Computed values

r²SCAN gives rhombohedral SnSb₄As₃ (space group R3m) a root-mean-square Fermi velocity of 6.64 10⁵ m/s. r²SCAN predicts that Zr5O2N (space group C2/c) has a bulk modulus of 183 GPa. r2SCAN+rVV10 predicts that trigonal mercury telluride (HgTe₂) (space group P3₂21) has a calculated band gap of 1.0 eV. r2SCAN+rVV10 predicts that trigonal bismuth rhodium sulfide (BiRh₃S₆) (space group P-31c) has a volume of 21 Å³ per atom. r²SCAN predicts that 10H-ZnS (space group P63mc) has a density of 4.13 g/cm³, an energy above competing phases of -599 meV/atom and a cohesive energy of 3.19 eV/atom. Experiment gives ZnS (phase not stated) a cohesive energy of 602 kJ/mol (heats of formation). Experiment gives ZnS (α (hexagonal), P63mc) a density of 4.09 g/cm³ (theoretical density). r2SCAN+rVV10 predicts that Zr4Al5C7 (space group P63/mmc) has a bulk modulus of 201 GPa. r²SCAN gives hexagonal molybdenum oxide (MoO₃) (space group P6₃/m) a highest vibration at Γ, without the longitudinal shift of 1046 cm⁻¹, a scattering efficiency of the strongest Raman line between 120 and 400 cm⁻¹ of 242.3 10⁻⁹ per cm and steradian, a share of the strongest Raman line between 120 and 400 cm⁻¹ in the spectrum's area of 9 % and a scattering efficiency of all the Raman lines between 120 and 400 cm⁻¹, longitudinal ones aside of 967.2 10⁻⁹ per cm and steradian. When MoO3 (orthorhombic alpha, Pnma) is measured, the highest zone-centre phonon is 994 cm⁻¹ (powder, micro-Raman). r2SCAN+rVV10 predicts that tetragonal magnesium indium arsenide (Mg₅InAs) (space group P4/mmm) has a volume of 22 Å³ per atom. r2SCAN+rVV10 gives hexagonal HoHCl₂ (space group P6₃/mmc) a formation energy of -2.1 eV per atom. r2SCAN+rVV10 gives triclinic bismuth tantalum oxide (BiTaO₄) (space group P-1) a largest acousto-optic figure of merit for longitudinal sound of 26.60 10⁻¹⁵ s³/kg, a largest Brillouin figure n⁷p²/ρv of 563.9 10⁻⁹ m² s/kg, a change of the mean refractive index with pressure of 7.10 10⁻³ per GPa and a largest stress-optic coefficient of 19 per TPa. AMSET without the carriers' screening of phonons (r2SCAN's bands fitted to HSE06's, with spin-orbit coupling) gives orthorhombic Ag₂GeTeSe₂ (space group Cmc2₁) (temperature: 600, bands: hse06, carriers: holes, doping: 19) a Seebeck coefficient with 10¹⁹ holes per cm³ at 600 K by AMSET of 333 μV/K, a peak power factor with holes at 600 K by AMSET of 9.9 μW/(cm K²), a peak power factor with holes at 600 K by AMSET along the best axis of 13.6 μW/(cm K²), a ratio of the best axis's peak power factor with holes at 600 K by AMSET to the worst axis's at that doping of 2.6 and a peak figure of merit with holes at 600 K for an assumed lattice of 0.41. Boltzmann equation in the hybrid HSE06 predicts that IrV(BO3)2 (space group R-3) (temperature: 300, grain: 50) has a mean width of the phonons, as a share of their frequency, at 300 K by the Boltzmann equation in HSE06 of 0.48 % and a share of the lattice thermal conductivity that is tunnelling between modes at 300 K by the Boltzmann equation in HSE06 of 0.51 %. r2SCAN+rVV10 gives trigonal radium barium palladium telluride (Ra₇BaPd₂Te₂) (space group P-3m1) a bulk modulus of 14 GPa. G0W0@r2SCAN predicts that SiP4 (space group R-3m) has a lifetime of electrons at 2 eV by G0W0 of 15.5 fs, an inelastic mean free path of electrons at 2 eV by G0W0 of 14.1 nm, an inelastic mean free path of electrons at 5 eV by G0W0 of 3.7 nm, a lifetime of holes at 2 eV by G0W0 of 10.4 fs and an inelastic mean free path of holes at 2 eV by G0W0 of 11.3 nm. HSE06 gives Ag2BeGeS4 (space group I-4) a calculated least direct gap of 2.66 eV. HSE06 predicts that hexagonal potassium tin antimonide (KSnSb) (space group P6₃mc) has a formation energy of -0.4 eV per atom. r2SCAN+rVV10 predicts that rhombohedral Bi₄CuSnIr₇Se₁₁ (space group R3) (temperature: 300) has a lattice thermal conductivity in its best direction at 300 K by the Boltzmann equation in r2SCAN of 0.76 W/(m K), a mean lattice thermal conductivity with one isotope of each element at 300 K by the Boltzmann equation in r2SCAN of 0.76 W/(m K), a share of the heat-carrying phonons' scattering that is by four-phonon collisions at 300 K by the Boltzmann equation in r2SCAN of 37.5 %, a free path beyond which half of the heat is carried at 300 K by the Boltzmann equation in r2SCAN of 7.0 nm, a lattice thermal conductivity along a at 300 K by the Boltzmann equation in r2SCAN of 0.74 W/(m K) and a lattice thermal conductivity along b at 300 K by the Boltzmann equation in r2SCAN of 0.74 W/(m K). r2SCAN+rVV10 predicts that orthorhombic iridium gallium germanide (Ir₂GaGe) (space group Pmn2₁) has a density of 14.13 g/cm³, an energy above competing phases of 87 meV/atom, a cohesive energy of 5.87 eV/atom and a states at Fermi level of 0.50 per eV per atom. r²SCAN predicts that La3YNi2Ti2O12 (space group P-1) has a calculated band gap of 1.7 eV. r²SCAN predicts that NaTa3Ir3CuSn2Sb2 (space group R3m) has a formation energy of -0.5 eV per atom. r²SCAN gives rhombohedral copper zinc sulfide (Cu₃ZnS₈) (space group R-3) a width of the clear window above the lowest plasmon of 0.00 eV, a width of the hyperbolic range of photon energy of 0.00 eV, a chroma C* of 21, a lightness L* of 48, a redness a* of -9 and a yellowness b* of -19. r²SCAN gives Sc2Mg7N (space group P-3m1) a shear modulus of 32 GPa and a Young's modulus of 79 GPa. HSE06 predicts that monoclinic SrAlTh₂TaO₉ (space group P2₁) has a calculated least direct gap of 5.57 eV. r²SCAN gives CaCo4 (space group I4/mmm) a formation energy of 0.2 eV per atom.